{"compound": "Mo6NiS8", "space_group": "R-3", "system": "at 12 GPa", "method": "DFT-LDA", "N(E) within ~0.4 eV of EF [states/eV per atom]": 0.556, "largest local spin magnetic moment μ_spin [Bohr magnetons]": 0.000}
{"compound": "cubic In2IrLi", "space_group": "Fm-3m", "method": "PET-MAD-S 1.6 (machine-learned potential)", "incompressibility [GPa]": 108}
{"compound": "orthorhombic O4PTa", "space_group": "Cmmm", "system": "+3% uniaxial strain along [010], other dimensions held", "method": "DFT (PBEsol)", "wavenumber of the lowest-lying optical phonon at the Brillouin zone centre (negative if imaginary) [cm^-1]": 170.3}
{"compound": "Sr2TiNbO6", "space_group": "P4/mmm", "method": "PET-OMat-S (machine-learned potential)", "V/N [A^3/atom]": 13.0}
{"compound": "PbMnO4", "space_group": "P21/c", "method": "PBE+U", "ΔEf [eV per atom]": -1.37}
{"compound": "orthorhombic F6NiSr2", "space_group": "Cmce", "method": "r2SCAN meta-GGA", "largest local spin magnetic moment μ_spin [Bohr magnetons]": 1.770}
{"compound": "hexagonal BiCa2H", "space_group": "P-6m2", "system": "at 6 GPa", "method": "r2SCAN meta-GGA", "V/N [A^3/atom]": 30.3}
{"compound": "CaSnO3", "space_group": "Pm-3m", "system": "on the lattice of CaTiO3", "method": "DFT (PBE)", "conduction-band effective mass [m0]": 0.29}
{"compound": "CdZnS2", "space_group": "P63mc", "system": "+1% biaxial strain in the (10-10) plane", "method": "DFT (PBEsol)", "remark": "doubtful", "orientationally averaged electronic relative permittivity εr,∞": 6.271, "isotropically averaged refractive index n(λ → ∞)": 2.504}
{"compound": "Cd2ZnS2Se", "space_group": "P3m1", "system": "+3.6% uniaxial strain along [11-20], other dimensions held", "method": "HSE06@PBE", "theoretical Eg (direct) [eV]": 1.756}
{"compound": "hexagonal O6PbSn2Sr", "space_group": "P-6m2", "system": "at 6 GPa", "method": "DFT (PBEsol)", "theoretical electronic band gap [eV]": 2.60}
{"compound": "monoclinic CdSeTe2Zn2", "space_group": "Cm", "method": "optB88-vdW", "remark": "doubtful: it includes the strain energy of another functional's geometry", "ΔEf [eV per atom]": -0.50}
{"compound": "rhombohedral GeHfMg2O6", "space_group": "R3", "method": "DFT (PBE)", "theoretical electronic band gap [eV]": 3.79}
{"compound": "monoclinic C2NbPTa2", "space_group": "Pm", "method": "DFT (PBEsol)", "C-site bond length averaged over the 5 nearest neighbours [Å]": 2.177}
{"compound": "cubic perovskite F3KMn", "space_group": "Pm-3m", "method": "DFT (PBEsol)", "ΔEf [eV per atom]": -2.60}
{"compound": "tetragonal BiIn", "space_group": "P4/nmm", "system": "+2.4% uniaxial strain along [001], other dimensions held", "method": "DFT (PBE)", "average nearest-neighbor distance [Å]": 3.163, "min. Bi–1NN distance [Å]": 3.163, "d_max from Bi to its first coordination shell [Å]": 3.163}
{"compound": "MgZnO2", "space_group": "Ima2", "system": "+2.25% uniaxial strain along [010], other dimensions held", "method": "DFT (PBEsol)", "theoretical Eg (direct) [eV]": 1.646, "experiment": "MgZnO2 (alloy, P63mc): band gap = 4.5 eV (film)"}
{"compound": "cubic AlLaO6SnTi", "space_group": "F-43m", "system": "-3.6% uniaxial strain along [001]", "method": "HSE06 hybrid DFT", "theoretical electronic band gap [eV]": 2.64}
{"compound": "hexagonal Br3CsV", "space_group": "P63/mmc", "method": "SevenNet-l3i5 (machine-learned potential)", "remark": "not the ground state", "wavenumber of the lowest-lying optical phonon at the Brillouin zone centre (negative if imaginary) [cm^-1]": 20.33}
{"compound": "monoclinic O2W", "space_group": "P21/c", "system": "on the lattice of ZrO2", "method": "DFT (PBE)", "average nearest-neighbor distance [Å]": 2.094, "W-site bond length averaged over the 7 nearest neighbours [Å]": 2.169}
{"compound": "Sr2ZrVO6", "space_group": "P4/mmm", "system": "+1.5% biaxial strain in the (001) plane", "method": "PET-OMat-S (machine-learned potential)", "strain-induced change in total energy [meV atom⁻¹]": 5.877, "mean in-plane normal stress in the tension-positive convention [GPa]": 4.520}
{"compound": "orthorhombic IrPt7", "space_group": "Cmmm", "method": "DFT (PBE)", "N(E) within ~0.2 eV of EF [states/eV per atom]": 1.637}
{"compound": "orthorhombic O4ScTa", "space_group": "Cmc21", "system": "at 5 GPa", "method": "r2SCAN meta-GGA", "remark": "doubtful", "conduction-band effective mass [m0]": 1.92}
{"compound": "orthorhombic Pt10Sn3Zn3", "space_group": "Amm2", "system": "+2.4% biaxial strain in the (100) plane, other dimensions held", "method": "DFT (PBEsol)", "remark": "doubtful: the average over energy may be far from the value at the Fermi level itself, and can even change the other way", "N(E) within ~0.4 eV of EF [states/eV per atom]": 0.326}